First-principles data

crystal, symmetry, system, functional, remark, result, experimental value
Cs2CoO2, I4/mmm, -, r2SCAN+rVV10, the magnetic order is undecided, maximum atomic magnetic moment μ_max 2.20 μ_B; μ_0M 0.00 T; energy change from FM to the most stable non-FM ordering 0.0 meV per magnetic atom, -
BaS2, P63/mmc, -, HSE06+D3, -, net magnetic moment μ 0.00 Bohr magnetons per atom, -
Bi3RhNb11WO36, P1, -, r2SCAN, -, volumetric mass density 6.18 g/cm3; ΔE vs. competing phases 47 meV/atom; energy of cohesion 6.23 eV/atom, -
Zr3C2As2, R-3m, (0001) surface, r2SCAN, -, surface energy 0.02 J m⁻², -
BaSrCu2, Pmmn, -, r2SCAN, -, mean atomic volume 31.9 Å³ per atom, -
ScTaW2C4, P63mc, -, r2SCAN, -, mean atomic volume 10.9 Å³ per atom, -
GdTiO3, Pnma, -, "r2SCAN+U (on a learned potential's structures, which DFT didn't relax again where its forces were small, with any size correction from that potential's own relaxations)", here with no correction for the supercell's size, V_O hopping barrier E_mig for the easiest percolating pathway 1.41 eV, -
BaAl2ZrO6(001), P-1, -, the study of adsorption in HSE06+D4 (starting from r2SCAN's structures), -, HSE06+D4 adsorption energy of fluorine 2.33 eV, -
CaInN(111), P4/nmm, -, r2SCAN, -, work function 3.95 eV, -
TlScSe2, R-3m, -, DD-RSH-CAM with spin-orbit coupling, -, computed DD-RSH-CAM minimum direct gap minus fundamental gap 1.23 eV, -
ThSe, I41md, -, r2SCAN+rVV10, -, shear modulus μ 42 GPa; modulus of elasticity 110 GPa, -
Mg2NiN2, R-3m, (0001) surface, r2SCAN+rVV10, -, surface energy 1.12 J m⁻², -
Al35BN36, P3m1, -, r2SCAN, -, volumetric mass density 3.28 g/cm3; energy of cohesion 5.82 eV/atom, -
BaBiO3, P21/c, -, "r2SCAN, with faces that a learned potential relaxed and DFT didn't", -, 5 nm particle formation energy from slabs optimized with a machine learning potential rather than DFT -1.838 eV/atom, -
Si9O4N6, P21, -, r2SCANh, -, computed bandgap energy 1.88 eV, -
Li6Rh4Pt8Ge3Si3(100), C2/m, -, RPBE, -, RPBE ΔE_ads(*H) -0.43 eV; OH adsorption energy (RPBE) 0.08 eV; ΔE(*H) − ΔE(*OH) (GGA-RPBE) -0.51 eV, -
Ag2FeSnSe4, Pmn21, -, HSE06, -, computed bandgap energy 0.95 eV, -
Pt3AlGeSi(100), P21/c, slab: large, "BEEF-vdW, on RPBE's structures", -, "ΔE_ads of H* (DFT, BEEF-vdW) -0.06 eV; BEEF-vdW adsorption energy of CO -0.65 eV; BEEF-vdW adsorption energy difference E_ads(H) − E_ads(CO) 0.60 eV", -
AgBiF4, I41/amd, -, r2SCAN, -, mean atomic volume 15.2 Å³ per atom, -
Mg3ZnO4, I-43m, "ion: Cu, by: interstitial, directions: 1", "a search for hops corrected in HSE06 (with a learned potential, which alone relaxed some or all structures)", here with no correction for the supercell's size, HSE06 diffusion barrier for interstitial copper along the most favourable path 1.95 eV, -
BaAg2SiSe4, I-42m, -, r2SCAN, -, volumetric mass density 5.51 g/cm3; ΔE vs. competing phases -14 meV/atom; energy of cohesion 3.75 eV/atom, "density 5.631 g/cm³ (tetragonal, calculated from X-ray cell)"
SrIn2O4, Pnma, -, HSE06, -, computed direct band gap 3.52 eV; computed E_g^SOC 3.46 eV, "band gap 3.8 eV (orthorhombic, powder, UV-vis diffuse reflectance), band gap 3.6 eV (tunnel structure)"
BaZn2(AsO4)2, C2/c, -, r2SCAN, -, mean atomic volume 16.0 Å³ per atom, BaZn2(AsO4)2 (P21/c): volume 15.90 Å³/atom (diffraction)
Cs3KLi2(PO4)2, P21/m, -, r2SCAN, -, average surface energy of the equilibrium crystal shape 0.22 J m⁻²; proportion of the equilibrium particle surface occupied by the dominant facet type 54 %; flatness of the equilibrium crystal habit 2.09; particle elongation (Gibbs–Wulff construction) 1.12; Wulff crystal sphericity 0.77; formation energy of a 5 nm nanoparticle -2.396 eV/atom, -